formula, space group, case, functional, remark, result, measured
ordered In0.5Ga0.5P0.5Sb0.5, P21/m, -, GGA-PBEsol, -, lowest optical phonon frequency at Γ (imaginary shown as negative) 20.62 cm^-1, -
ordered ZnMnS1.5Te0.5, Pm, -, r2SCAN meta-GGA, -, volume 21.7 Å3/atom, -
CoNiPt2, P2/m, +1.2% (001) biaxial strain, HSE06 hybrid DFT, without LO-TO splitting, top zone-centre optical mode 236 cm^-1, -
InB3PSb3, Pmm2, -, r2SCAN meta-GGA, -, ρ 5.456 g cm⁻³; average nearest-neighbor distance ⟨d_NN⟩ 2.288 angstrom; length of lattice vector a 3.407 angstrom; lattice constant b 3.467 angstrom; c 14.01 angstrom; mean B-site bond distance (CN = 4) 2.160 angstrom, -
Ni3Zn3Ga, R-3m, -, GGA-PBEsol, -, Voigt–Reuss–Hill shear modulus 49.75 GPa; VRH-averaged elastic modulus E 134.1 GPa; second-order elastic constant C11 256.1 GPa; second-order elastic constant C12 113.2 GPa; second-order elastic constant C13 78.00 GPa; second-order elastic constant C33 272.0 GPa, -
ordered Ru2Ge0.5Si0.5, P4/mmm, fixed Pt4GeSi cell, HSE06 hybrid DFT, -, mean density of states in a window of roughly ±0.2 eV centred on E_F 1.020 states/eV per atom, -
MgScPt, I4mm, -, HSE06 hybrid DFT, -, volume 18.6 Å3/atom, -
ordered Mg0.25Cd0.5Zn0.25Te, P-42m, -, PET-OMAD-S (machine-learned potential), without LO-TO splitting, top zone-centre optical mode 252 cm^-1, -
Mg6SiZn, Pm-3, -, r2SCAN meta-GGA, -, λ_e-ph 0.518; electron mean free path at 300 K 7.739 nm, -
C40 tantalum disilicide, -, -, HSE06 hybrid DFT, -, volume 14.4 Å3/atom, volume 14.47 Å³/atom (diffraction)
Mg3Hf4Zr2, P-1, at 2 GPa, PET-MAD-S 1.6 (machine-learned potential), -, volume 22.2 Å3/atom, -
IrMnNiTa, Pmmm, fixed VMnIrNi cell, PBEsol+SOC, -, magnetic moment per atom 0.47 Bohr magnetons per atom, -
ordered Hg0.5Cd0.5Te, Cm, -, r2SCAN meta-GGA, -, volume 35.4 Å3/atom, -
K4AuICl2, P2/m, -, HSE06+BSE, -, binding energy of the lowest Q = 0 exciton 1.274 eV; energy of the lowest optically active exciton 2.411 eV, -
Au2InY3, P4/mmm, +1% (100) biaxial strain, r2SCAN meta-GGA, without LO-TO splitting, top zone-centre optical mode 164 cm^-1, -
CdSn4S5, R-3m, -, r2SCAN+SOC, -, volume 23.7 Å3/atom, -